Calculated properties

HSE06 predicts that Sc3InO6 (space group Ia-3) has a calculated band gap of 4.66 eV.
In experiments on ZnGeAs2 (chalcopyrite, I-42d), the band gap is 1.15 eV (at Γ). HSE06 predicts that ZnGeAs2 (space group P-4m2) has a calculated band gap of 0.22 eV.
HSE06 predicts that Tl3InTeSe3 (space group Cm) has a calculated band gap of 0.64 eV.
As measured, GaTaO4 (P2/c) has a band gap of 4.61 eV (powder, diffuse reflectance). HSE06 predicts that wolframite-type GaTaO4 (space group P2/c) has a calculated band gap of 5.20 eV.
HSE06 predicts that ordered GaSb0.5P0.5 (space group I-42d) has a calculated band gap of 1.60 eV.
G0W0 with spin-orbit coupling predicts that BeZrN2 (space group P3m1) has a calculated band gap of 3.08 eV.
HSE06 predicts that ZnGaAlSiN4 (space group Pc) has a calculated band gap of 4.76 eV.
an optimally tuned hybrid with spin-orbit coupling gives Cu2AuTaTe4 (space group P-42m) a calculated band gap of 1.43 eV.